Calculated properties

Crystal  Space group  System  Theory  Remark  Result  lab value
MgZn₂S₃  No. 156  neutral S self-interstitial (Sᵢ), 24-atom host supercell, chemical potentials taken from the elemental phases  r2SCAN+D3(BJ)  doubtful: it includes the strain energy of another functional's geometry  formation energy E_f 1.82 eV  -
ordered Ge₀.₇₅Si₀.₂₅  No. 44  (010)-oriented surface, hydrogen-terminated film, 13.1 Å thick  r²SCAN  -  distance between the slab's top and bottom atomic planes, not counting H 10.55 Å; minimum pair distance r_min (H atoms omitted) 2.370 Å  -
ordered Hf₀.₅Zr₀.₅O₂  No. 4  (100)-oriented surface, slab thickness = 15.3 Å  HSE06@PBE  -  electron affinity χ 3.05 eV  -
CoPdSi₂  No. 4  (100)-oriented surface, slab thickness = 9.3 Å  MACE-MPA-0 (machine-learned potential)  -  specific surface energy 1.11 J m⁻²  -
GeSSe  No. 10  two-dimensional (2D) nanosheet, number of layers: 1  PBE+D3(BJ)  -  formation energy from the elements -0.17 eV atom⁻¹  -
copper  No. 225  -  MEAM (force field)  -  cell volume per atom 11.8 Å³ per atom  volume 11.50 Å³/atom (diffraction)
Si₂CGe  No. 160  (112̄0)-oriented surface, slab thickness = 8.5 Å  GGA-PBEsol  -  DOS within ~0.2 eV of EF 0.196 states/eV per atom  -
lautite (CuAsS)  No. 62  (100)-oriented surface, slab thickness = 5.6 Å  GGA-PBEsol  -  ionization energy 4.57 eV  -